Simulation summary

r²SCAN+U run on Mo8AuCo7Sr16O48 (P-1) finished: bulk modulus = 142 GPa
r²SCAN+U run on W8MnCu6PbO32 (P1) finished: bulk modulus = 129 GPa
r2SCAN run on Hf3N4 (C2/c) finished: bulk modulus = 204 GPa; vs lab value: Hf3N4 (phase not stated): bulk modulus = 227 GPa
r²SCAN+rVV10 run on MgAc2SiN4 (I-4) finished: bulk modulus = 125 GPa
r2SCAN run on Na7GdBe8AlO32As7 (C2) finished: bulk modulus = 67 GPa
r2SCAN run on CoSi4 (I41/amd) finished: bulk modulus = 152 GPa
r²SCAN+rVV10 run on TeSeO4 (Pca21) finished: bulk modulus = 37 GPa
r2SCAN run on CaAg2ZrO4 (P2/c) finished: bulk modulus = 107 GPa
r²SCAN+U run on TiY3O6 (Ia-3) finished: bulk modulus = 154 GPa
r2SCAN run on ErCuOS (R-3m) finished: bulk modulus = 127 GPa
r2SCAN run on MgPt2 (Fd-3m) finished: bulk modulus = 172 GPa
r²SCAN+rVV10 run on LiGeSi2As3 (Pnma) finished: bulk modulus = 34 GPa
r2SCAN run on PbMg24Zn7O32 (Pm-3m) finished: bulk modulus = 166 GPa
r2SCAN run on Mn5SiB2 (I4/mcm) finished: bulk modulus = 164 GPa
r²SCAN+rVV10 run on Ca4Be3SeO4F12 (P-4) finished: bulk modulus = 98 GPa
r2SCAN run on Ga16AuOs6Sc6 (Fm-3m) finished: bulk modulus = 132 GPa
r2SCAN run on Na6Ca4(O2)(SO4)6 (P1) finished: bulk modulus = 47 GPa
r2SCAN run on Ni2Sb (P4/nmm) finished: bulk modulus = 147 GPa
r2SCAN run on NbO2 (Pna21) finished: bulk modulus = 215 GPa; vs lab value: NbO2 (distorted rutile (alpha), I41/a): bulk modulus = 236 GPa (single crystal, ultrasonic measurements)
r²SCAN+rVV10 run on Au2BeO4 (P4/nmm) finished: bulk modulus = 143 GPa
r2SCAN run on ZnAlAsTe (Pmn21) finished: bulk modulus = 61 GPa
r2SCAN run on Ni5Sb4O15 (P-3) finished: bulk modulus = 200 GPa
r2SCAN run on Ce20BiO42 (P-3) finished: bulk modulus = 189 GPa
r2SCAN run on Ta7Ba2O8S2 (I4/mmm) finished: bulk modulus = 141 GPa
r2SCAN run on AgBiSe2 (Fd-3m) finished: bulk modulus = 61 GPa
r2SCAN run on Li2MgAl2S5 (P21) finished: bulk modulus = 49 GPa
r2SCAN run on Zr12Sc8KC16S2Cl6 (C2/m) finished: bulk modulus = 64 GPa
r²SCAN+rVV10 run on Tl3(SeO4)2 (R-3m) finished: bulk modulus = 46 GPa
r2SCAN run on Lu2Sr3Si3O12 (Ia-3d) finished: bulk modulus = 130 GPa
r²SCAN+rVV10 run on RaTa2Se4 (Pbcm) finished: bulk modulus = 70 GPa
r2SCAN run on Tl2CuAsO4 (P21) finished: bulk modulus = 21 GPa
r²SCAN+rVV10 run on Ag4CsI5 (P213) finished: bulk modulus = 10 GPa